{"compound": "ordered Mg0.5Zn0.5SiO3", "space_group": "Pmc2_1", "method": "SevenNet-l3i5+D3(BJ) (machine-learned potential)", "remark": "without LO-TO splitting", "highest zone-center phonon [cm-1]": 796}
{"compound": "Co2CuNi", "space_group": "Cmmm", "method": "MACE-MPA-0 (machine-learned potential)", "formation energy [eV/atom]": 0.10}
{"compound": "ordered InGa0.5Al0.5S3", "space_group": "P-6m2", "method": "MACE-MPA-0 (machine-learned potential)", "volume [Å³/atom]": 21.2}
{"compound": "PbPdCo2O4", "space_group": "P2/m", "system": "+1.5% uniaxial deformation along [010]", "method": "GGA-PBEsol", "energy relative to the unstrained cell [meV/atom]": 1.990, "uniaxial stress, positive in tension [GPa]": 3.860}
{"compound": "Ni3AgCu2In2", "space_group": "Pmm2", "method": "PET-OMat-S (machine-learned potential)", "shear modulus (Hill average) [GPa]": 38.90, "Young's modulus (Hill average) [GPa]": 105.6}
{"compound": "4H-Ag", "system": "P63/mmc starting geometry", "method": "AM05", "volume [Å³/atom]": 16.7, "measured": "volume 18.04 Å³/atom (diffraction)"}
{"compound": "ordered InSe0.75S0.25", "space_group": "P3m1", "method": "DFT-LDA", "remark": "doubtful: the gap is so narrow that the bands may be inverted", "electron effective mass [m_e]": 0.06}
{"compound": "Sn2CO", "space_group": "R-3m", "method": "DFT-LDA", "volume [Å³/atom]": 14.2}
{"compound": "Mn3Sn", "space_group": "P6_3/mmc", "system": "FM", "method": "GGA-PBEsol", "lattice constant a [Å]": 5.368, "lattice constant c [Å]": 4.246, "density [g/cm³]": 8.886, "mean distance to the nearest neighbour [Å]": 2.495}
{"compound": "ordered Co2Si0.75Ge0.25", "space_group": "Pm", "system": "-3% uniaxial deformation along [010]", "method": "WC", "magnetic moment [μB/atom]": 0.11}
{"compound": "Sc2PI", "space_group": "Fmmm", "system": "under 3 GPa", "method": "DFT-LDA", "density of states within about 0.2 eV of the Fermi level [states/eV per atom]": 0.622}
{"compound": "BePbSSe", "space_group": "P3m1", "method": "PET-OMAD-S (machine-learned potential)", "volume [Å³/atom]": 23.9}
{"compound": "SnSiGe2", "space_group": "P63mc", "method": "DFT-LDA", "computed band gap [eV]": 0.00}
{"compound": "Mo2TiS3Se3", "system": "sheet", "method": "HSE", "computed band gap [eV]": 0.00}
{"compound": "Zr2CrCN2", "space_group": "P-3m1", "method": "PET-OMat-S (machine-learned potential)", "formation energy [eV/atom]": -1.05}
{"compound": "CdGeSe2", "space_group": "I4/mcm", "method": "rev-vdW-DF2", "density of states at the Fermi level [states/eV per atom]": 0.440}
{"compound": "ZrSiC2", "space_group": "R3m", "method": "LDA (VWN)", "computed smallest direct gap [eV]": 0.956}
{"compound": "Sn3SiO8", "space_group": "Cmmm", "method": "revPBE", "remark": "doubtful: it includes the strain energy of another functional's geometry", "formation energy [eV/atom]": -1.64}
{"compound": "ScInGaN3", "space_group": "Imm2", "system": "+1.2% (001) biaxial strain", "method": "optB88-vdW", "energy relative to the unstrained cell [meV/atom]": 1.788, "mean in-plane stress, positive in tension [GPa]": 1.666}
{"compound": "AgGeAs", "space_group": "P4_2/mmc", "method": "GGA-PBEsol", "formation energy [eV/atom]": 0.35}
{"compound": "BaAl2TiO6", "space_group": "I-42m", "method": "GGA-PBE", "formation energy [eV/atom]": -2.66}
{"compound": "rock salt ZnTe", "method": "GGA-PBEsol", "density [g/cm³]": 7.059, "mean distance to the nearest neighbour [Å]": 2.831, "lattice constant a [Å]": 5.663, "mean distance from the Zn site to its 6 nearest neighbours [Å]": 2.831, "measured": "ZnTe (zincblende, F-43m): density 5.7 g/cm³"}
{"compound": "ordered Mg0.5Cd0.5S0.75Se0.25", "space_group": "Cmmm", "system": "-1% (010) biaxial strain", "method": "PBEsol+D3(BJ)", "remark": "without LO-TO splitting", "highest zone-center phonon [cm-1]": 325}
{"compound": "CaEu2Zn8", "space_group": "Immm", "method": "PBE+U", "magnetic moment [μB/atom]": 1.34}
{"compound": "BiSbTe3", "system": "free-standing 2D crystal", "method": "MACE-MPA-0 (machine-learned potential)", "mean in-plane Young's modulus of the sheet [N/m]": 43.95}
{"compound": "Al2AsSb", "space_group": "P3m1", "system": "+2% uniaxial strain along [0001]", "method": "r²SCAN", "hole mass (harmonic mean over directions) [m_e]": 0.241}
{"compound": "ZrVTi2Ge2Si6", "space_group": "C2", "system": "in the unit cell of HfZrTi2Ge2Si6", "method": "GGA-PBEsol", "remark": "doubtful: the average over energy may be far from the value at the Fermi level itself, and can even change the other way", "density of states within about 0.4 eV of the Fermi level [states/eV per atom]": 0.344}
{"compound": "ordered Sn0.5Si0.5O2", "space_group": "Cmmm", "system": "ε_biax = +2.4% in the (001) plane, all other strains zero", "method": "GGA-PBE", "lowest optical phonon at the zone centre (negative if imaginary) [cm⁻¹]": 160.1}
{"compound": "LiGaIr4O8", "space_group": "F-43m", "method": "DFT-LDA", "remark": "doubtful: it includes the strain energy of another functional's geometry", "formation energy [eV/atom]": -1.06}
{"compound": "PdNi3SiGe3", "space_group": "Pm", "method": "r²SCAN", "density of states within about 0.2 eV of the Fermi level [states/eV per atom]": 0.289}
{"compound": "TiTaW2Mo4", "space_group": "P4/mmm", "system": "+2.25% biaxial strain in the (001) plane", "method": "GGA-PBEsol", "strain normal to the (001) plane [%]": -1.509}
{"compound": "ordered Hf0.25Ti0.75Si0.75Ge0.25", "space_group": "Pm", "method": "PET-OMAD-S (machine-learned potential)", "bulk modulus [GPa]": 141}